Computed values

ordered In0.6Al0.4P [R3m] by GW (G₀W₀@PBEsol) -> computed band gap 1.6 eV [observed: In0.6Al0.4P (alloy, P63mc): band gap = 2.23 eV (nanostructure, 300 K, photoluminescence)]
B2 CoGa [Pm-3m], +1.5% biaxial (111) strain at constant perpendicular cell length by WC -> computed band gap 0.0 eV
Sr2LuInTe4 [P2/m], under an applied pressure of 3 GPa by optB88-vdW -> computed band gap 0.0 eV
LaPd4Zn [Cmmm] by HSE06 -> computed band gap 0.0 eV
GeS [Imma], under an applied pressure of 6 GPa by HSE06+D3(BJ) -> computed band gap 0.6 eV [observed: GeS (orthorhombic, Pnma) at ambient pressure: band gap = 1.65 eV (direct)]
Bi2MoO6 [I-42m] by PBEsol+SOC -> computed band gap 2.3 eV [observed: Bi2MoO6 (aurivillius, Pca21): band gap = 2.7 eV]
HfMoSi3C5 [P3m1] by r²SCAN -> computed band gap 0.0 eV
CoSc2O [R-3m], uniaxially strained by -1% along [0001] by PBEsol+DMFT -> computed band gap 0.0 eV
delafossite CuGaO2, [1-100], [0001] shear strain component = +1.12% by evGW0@PBEsol -> computed band gap 2.3 eV [observed: unstrained CuGaO2 (R-3m): band gap = 2.55 eV (powder, optical absorption)]
R-Nb2O5, +1.5% (100) biaxial strain by r2SCAN+rVV10 -> computed band gap 2.8 eV [observed: unstrained Nb2O5 (phase not stated): band gap = 3.4 eV (approximate)]
C4H12Br6O4Ta2 [P-1], -4.5% biaxial (001) strain at constant perpendicular cell length by HSE06+D3 -> computed band gap 3.6 eV
Sr3In2O5Te [P4/mmm] by AM05 -> computed band gap 0.0 eV
ordered Sc0.4In0.4Al0.2N [R3m] by DD-r2SCANH -> computed band gap 2.1 eV
V2Re7 [P-3m1], -1.6% biaxial strain in the (0001) plane by HSE06 -> computed band gap 0.0 eV
CsLi2Br3 [P-4m2] by LDA -> computed band gap 4.6 eV
Mo4Cu3 [Fmmm], uniaxially strained by +3.6% along [001] by HSE06 -> computed band gap 0.0 eV